First-principles data

At the DFT (r2SCAN) level, Ca2GaAl [P4/mmm, tetragonal] shows a colour CIELAB (L*) of 80, a colour CIELAB (a*) of 10, a colour CIELAB (b*) of -2 and a colour CIELAB (C*) of 11.
According to r²SCAN+rVV10, C7H8KNO3 [P21/c, monoclinic] has a nearest neighbours (K–O) of 2.67 Å.
According to r²SCAN+rVV10, C24H26N4Ni2O16 [P-1] has an electron mass (at 3° from b) of 8.2 m_e, an electron mass (at 15° from [10−1]) of 30 m_e and an electron mass (at 24° from [111]) of 39 m_e.
According to DFT (r2SCAN), K2NaIrO6 [Fm-3m, cubic] has a cohesive energy with spin-orbit coupling of 3.75 eV/atom.
At the r²SCAN+U level, KTl2CeCl6 [P21/c, monoclinic] shows a nearest neighbours (Ce–Cl) of 2.77 Å, a nearest neighbours (K–Cl) of 3.08 Å and a nearest neighbours (Tl–Cl) of 3.13 Å.
According to DFT (r2SCAN), Zr2Au6In [C2/m, monoclinic] has a resistivity times mean free path along worst axis of 27.9 ×10⁻¹⁶ Ω m².
At the r²SCAN+U level, Na3Sr2MoO6 [C2/m, monoclinic] shows a Curie Weiss temperature of -6.3 K.
According to DFT (r2SCAN), PaCoGeH [P-6m2] has a permittivity at 633 nm (ε1) of 6.1 and a permittivity at 633 nm (ε2) of 28.
According to DFT (r2SCAN), Cu7Ag2 [I4/mmm, tetragonal] has an electrons per atom (filled shells, Cu 3d) of 9.8, a band centre from the Fermi level (filled shells, Cu 3d) of -2.92 eV, an electrons per atom (filled shells, Ag 4d) of 9.9 and a band centre from the Fermi level (filled shells, Ag 4d) of -5.03 eV.
At the DFT (r2SCAN) level, Sc2MgAg [P4/mmm, tetragonal] shows a plasma frequency of 2.88 eV, a rms Fermi velocity of 4.18 ×10⁵ m/s, a resistivity times mean free path of 26.2 ×10⁻¹⁶ Ω m², a lowest plasma frequency of 2.11 eV, a highest plasma frequency of 3.99 eV and a resistivity times mean free path along best axis of 14.3 ×10⁻¹⁶ Ω m².
According to r²SCAN+rVV10 shifted to the HSE06 gap, Cs3Ce2YSe6 [C2/m] has an onset of direct absorption at 1 per μm of 3.24 eV, a calculated onset above band gap of 0.41 eV, an onset of direct absorption at 10 per μm of 5.02 eV, a direct absorption at 589 nm of 0.00 per μm and an efficiency of an ideal solar cell 0.5 μm thick by direct absorption of 1.7 %.
According to DFT (r2SCAN), CaRuO4 [Pbcn, orthorhombic] has an elastic constant (C44) of 34.4 GPa, an elastic constant (C55) of 52.1 GPa and an elastic constant (C66) of 6.1 GPa.
At the r²SCAN+U level, Cu2ZnOsO6 [C2/c, monoclinic] shows a mean Bader basin volume (Cu) of 11.8 Å³, a mean Bader basin volume (Zn) of 8.7 Å³, a mean Bader basin volume (Os) of 9.4 Å³ and a mean Bader basin volume (O) of 11.8 Å³.
According to DFT (r2SCAN), TaNbRuRh [I-4m2] has an interband ε2 (0.5 eV) of 46, an interband ε2 (0.75 eV) of 18, an interband ε2 (1 eV) of 12, an interband ε2 (1.25 eV) of 13, an interband ε2 (1.5 eV) of 17 and an interband ε2 (2 eV) of 32.
At the r²SCAN+rVV10 level, MnTaTe5 [Cmcm, orthorhombic] shows a mean Bader basin volume (Mn) of 12.4 Å³, a mean Bader basin volume (Ta) of 15.0 Å³ and a mean Bader basin volume (Te) of 33.8 Å³.
According to hybrid DFT (HSE06), calcium niobium oxynitride [P21/c, monoclinic] has a calculated least direct gap of 1.78 eV and a calculated band gap with spin-orbit coupling of 1.77 eV. When CaNbO2N (alloy, Pnma) is measured, the band gap is 2.0 eV.